Computed values

| Compound | Space group | Method | Result | measured |
|---|---|---|---|---|
| Ag2Hg2GeO5 | P-4 | r²SCAN+rVV10 | formation energy -0.73 eV per atom | - |
| Co6B | Pbcm | r²SCAN | net magnetic moment 1.39 μB per atom | - |
| Ti3AuSb5 | P-1 | r²SCAN+rVV10 | density 8.40 g/cm³; energy above competing phases 54 meV/atom; cohesive energy 4.02 eV/atom; states at Fermi level 0.30 per eV per atom | - |
| Li3PO4 | Pnma | r²SCAN | volume 9.8 Å³ per atom | volume 9.93 Å³/atom (diffraction) |
| Cs2TlInO4 | I-4 | r²SCAN | net magnetic moment 0.00 μB per atom | - |
| rutile-type ZrO2 | - | diffusion Monte Carlo on cohesion (with LDA's fixed nodes) | cohesive energy by diffusion Monte Carlo 7.67 eV per atom | ZrO2 (phase not stated): cohesive energy 7.6 eV per atom |
| ordered Ta0.5Nb0.5S2 | Pmma | HSE06 | calculated band gap 0.51 eV | - |
| Mn2WSi | Fm-3m | r²SCAN | volume 11.9 Å³ per atom | - |